Q: What does MACE-MPA-0+D3(BJ) (machine-learned potential) give for LiBiSe2 (P4mm)?
A: The heat of formation is -0.7 eV atom⁻¹.

Task: estimate the DFT (PBEsol) result for monoclinic ZrHfO4 (P2_1/m, #11).
Answer: density 8.036 g cm⁻³, average distance from each atom to its closest neighbor 2.063 Å, a-axis lattice constant 5.783 Å, cell parameter along the b axis 3.445 Å, c lattice constant 7.355 Å and angle β between the conventional lattice vectors a and c 109.7 degrees

Q: What does MACE-MPA-0 (machine-learned potential) give for zinc-blende silicon carbide (-2.4% [001] uniaxial strain)?
A: The cell volume per atom is 10 Å3/atom.
In the lab, unstrained SiC (F-43m) shows a volume of 10.35 Å³/atom (diffraction).

Task: estimate the PBE+D3(BJ) result for trigonal MgCdSTe (P3m1, #156) ((0001) biaxial strain, ε = +1%).
Answer: cell volume per atom 29 Å3/atom

Q: What does DFT (PBE) give for rhombohedral Y3In2N5 (R-3m, #166)?
A: The C13 is 80.51 GPa, the C33 is 291.5 GPa, the C44 is 66.62 GPa, the Poisson's ratio (Voigt–Reuss–Hill average) is 0.278, the longitudinal sound speed in the polycrystalline material is 6.300 km s⁻¹ and the transverse sound velocity vt of the polycrystalline aggregate is 3.491 km s⁻¹.

Q: What does DFT-LDA give for rhombohedral In3AlO6 (R3, #146) ((10-10) biaxial strain, ε = -1%) (remark: doubtful)?
A: The hole effective mass (harmonic mean over directions) is 2.063 mₑ.

Task: estimate the DFT (PBE) result for PtPd2NiSi4 (Pm) (+3% uniaxial strain along [010]).
Answer: near-Fermi-level density of states (DOS, window half-width ≈ 0.2 eV) 0.251 states/eV per atom

Q: What does DFT (PBEsol) give for ScZnAlO4 (R3m) (+1% biaxial strain in the (0001) plane)?
A: The cell volume per atom is 11 Å3/atom.

Q: What does DFT (PBE) give for monoclinic PtNi3GeSi3 (Pm, #6)?
A: The incompressibility is 158 GPa.

Q: What does DFT (PBEsol) give for orthorhombic Mg2Cd2SSeTe2 (Pmm2, #25) ((001) biaxial strain, ε = -1%) (remark: doubtful)?
A: The hole effective mass (harmonic mean over directions) is 0.292 mₑ.

Task: estimate the DFT-LDA result for monoclinic In2GaAlO6 (Cm, #8) (remark: doubtful: it includes the strain energy of another functional's geometry).
Answer: heat of formation -2.2 eV atom⁻¹

Task: estimate the DFT-LDA result for MgHgH3F (Amm2) (remark: doubtful: it includes the strain energy of another functional's geometry).
Answer: heat of formation -0.7 eV atom⁻¹

Q: What does DFT (PBEsol) give for CsCl-type FeCo?
A: The density is 8.702 g cm⁻³, the average distance from each atom to its closest neighbor is 2.423 Å, the a-axis lattice constant is 2.798 Å and the average of the 12 shortest interatomic distances from the Co site is 2.548 Å.
Measurements on it find a density of 8.23 g/cm³ (wairauite, calculated from X-ray cell) and a = 2.86 Å (wairauite).

Task: estimate the DFT (r2SCAN) result for LiNbN2 (R-3m).
Answer: cell volume per atom 10 Å3/atom

Task: estimate the MACE-MPA-0 (machine-learned potential) result for Zn2SSe (P3m1) (+1.5% uniaxial strain along [11-20]).
Answer: cell volume per atom 22 Å3/atom

Q: What does DFT (PBE) give for orthorhombic HfZrV2O8 (C222, #21)?
A: The cell volume per atom is 13 Å3/atom.

Task: estimate the DFT (PBEsol) result for an ultrathin sheet of Sb2SeTe2 (remark: doubtful).
Answer: valence band maximum below the vacuum level 5.5 eV

Q: What does HSE06@PBE give for an ultrathin sheet of Si3C5 (biaxial strain ε∥ = +1.6%) (remark: doubtful)?
A: The valence band maximum below the vacuum level is 5.4 eV.

Q: What does DFT (PBEsol) give for trigonal lutetium fluoride (P-3c1, #165) (+2.4% [0001] uniaxial strain)?
A: The a-axis lattice constant is 6.515 Å, the c lattice constant is 6.918 Å, the density is 9.089 g cm⁻³, the average distance from each atom to its closest neighbor is 2.216 Å, the minimum first-shell distance around Lu is 2.180 Å and the maximum first-shell Lu–neighbour separation r_max is 2.380 Å.
When unstrained LuF3 (Pnma) is measured, the density is 8.44 g/cm³.

Q: What does DFT (PBEsol) give for hexagonal gallium nitride (P6_3/mmc, #194) (under 10 GPa pressure) (remark: without LO-TO splitting)?
A: The highest-frequency Γ mode without LO–TO splitting is 679 1/cm.
In experiments on GaN (F-43m) at ambient pressure, the highest zone-centre phonon is 552 cm⁻¹.

Q: What does DFT (PBEsol) give for alpha-manganese telluride ((0001) biaxial strain, ε = -2%)?
A: The Fermi-surface average of vF is 3.215 10⁵ m/s and the largest on-site spin moment is 3.851 Bohr magnetons.
Measurements on unstrained MnTe (NiAs type, P63/mmc) find an ordered moment of 5 μB (for Mn).

Task: estimate the r2SCAN+rVV10 result for CuInAl (Fmmm).
Answer: near-Fermi-level density of states (DOS, window half-width ≈ 0.2 eV) 0.336 states/eV per atom

Q: What does PBE+U give for monoclinic lithium hexafluorovanadate(III) (P2_1/c, #14)?
A: The largest on-site spin moment is 1.900 Bohr magnetons.

Q: What does DFT (PBEsol) give for YSc2InN4 (P2/m) (+1.2% biaxial strain in the (001) plane)?
A: The cell volume per atom is 13 Å3/atom.